Computed values

rVV10 gives ordered InP0.4As0.6 (R3m, #160) a computed Eg of 0.00 eV. Experiment gives InP0.4As0.6 (alloy, F-43m) a band gap of 0.79 eV (film, 77 K, photoluminescence).
PBE predicts that a (001)-oriented surface of PdTe2 (Pa-3, #205) (6.6 Å film) has a computed Eg of 0.18 eV. Experimentally, bulk PdTe2 (P-3m1) has a band gap of 0 eV (a metal, no gap).
PW91 predicts that the (001) surface of W2MoSi6 (C222) (19.8 Å film) has a computed Eg of 0.00 eV.
HSE06 gives ZrS2 (P21/c) a computed Eg of 1.50 eV. Experimentally, ZrS2 (P-3m1) has a band gap of 1.82 eV.
HSE06@PBE predicts that a 2D sheet of bismuthinite (Bi2S3) (2 layers) has a computed Eg of 1.96 eV. Experiment gives bulk Bi2S3 (Pnma) a band gap of 1.3 eV (298 K).
PBEsol gives a (100)-oriented surface of GeSi2 (C2/m, #12) (5.8 Å film, hydrogen-capped) a computed Eg of 1.40 eV.
r2SCAN+D4 predicts that ordered CdS0.5Se0.5 (P4/nmm, #129) has a computed Eg of 0.18 eV.
HSE06@PBE predicts that the (110) surface of Ge2N2O (Imm2) (5.9 Å film) has a computed Eg of 2.57 eV.
PBE predicts that monoclinic Ba2BiTaO6 has a computed Eg of 2.57 eV. In experiments on Ba2BiTaO6 (R-3), the band gap is 3.2 eV (film, 40 nm, optical absorption).
PBEsol gives a (110)-oriented surface of Co2Ag (I4/mmm, #139) (5.7 Å film) a computed Eg of 0.00 eV.
HSE06@PBE gives CaHfO2F2 (R3m, #160) a computed Eg of 6.55 eV.
r²SCAN gives a (11-20)-oriented surface of ordered Ge0.75Si0.25 (R3m, #160) (7.9 Å film, hydrogen-capped) a computed Eg of 1.43 eV.
HSE06@PBE gives ordered Cd0.25Hg0.25Zn0.5S (Cm, #8) a computed Eg of 1.92 eV.
PBEsol gives a (100)-oriented surface of Ta5Nb (P2/m, #10) (11.4 Å film) a computed Eg of 0.00 eV.
GW (G0W0 from PBE) gives Si a computed Eg of 1.01 eV. Experimentally, it has a band gap of 1.12 eV (diamond structure).
HSE06 predicts that the (11-20) surface of KHgSb (P63/mmc) (9.6 Å film) has a computed Eg of 1.42 eV. Measurements on KHgSb (P63/mmc) find a band gap of 0.2 eV (roughly, an indirect gap, at 10 K, by angle-resolved photoemission, on a single crystal).
HSE06 predicts that a (010)-oriented surface of Al5InP6 (Cm, #8) (5.9 Å film) has a computed Eg of 1.15 eV.
PBEsol gives a (11-20)-oriented surface of PbCdSeTe (R3m, #160) (4.2 Å film) a computed Eg of 1.38 eV.
PBEsol0 gives HfZrO4 (I41/a) a computed Eg of 6.64 eV.
PBEsol predicts that a (010)-oriented surface of cerussite (PbCO3) (7.7 Å film) has a computed Eg of 3.56 eV. As measured, bulk PbCO3 (Pnma) has a band gap of 4.4 eV.
HSE06@PBE predicts that a (110)-oriented surface of LiPN2 (I-42d, #122) (8.1 Å film) has a computed Eg of 4.38 eV.
HSE06@PBE predicts that the (010) surface of GeSiO4 (Cmmm) (15.3 Å film) has a computed Eg of 4.00 eV.
LDA predicts that TaW2Mo2 (C2/m, #12) has a computed Eg of 0.00 eV.
HSE06@PBE predicts that MgGeN2 (R3m) has a computed Eg of 1.50 eV. In experiments on MgGeN2 (Pna21), the band gap is 4.28 eV (film, optical transmittance).
PBE predicts that Ru2CoPtSi8 (P2/m) has a computed Eg of 0.00 eV.
LDA gives NbV3O8 (C222, #21) a computed Eg of 0.00 eV.
HSE06 gives delafossite CuInO2 (R-3m, #166) a computed Eg of 1.52 eV.
optB88-vdW gives PbSnSe2 (R-3m) (remark: doubtful: the gap is so narrow that the bands may be crossed or inverted) a computed Eg of 0.13 eV.
PBE gives the (001) surface of NbPS (Immm) (12.0 Å film) a computed Eg of 0.00 eV. In the lab, bulk NbPS (Immm) shows a band gap of 0 eV (a metal, no gap).
PBEsol predicts that a 2D sheet of HfSnSe2S2 has a computed Eg of 0.00 eV.
B3LYP predicts that zinc-blende ScN (F-43m) has a computed Eg of 4.05 eV. In the lab, ScN (Fm-3m) shows a band gap of 0.9 eV.
HSE06@PBE predicts that a 2D sheet of ordered Sn0.5Ge0.5Se1.25S0.75 has a computed Eg of 1.00 eV.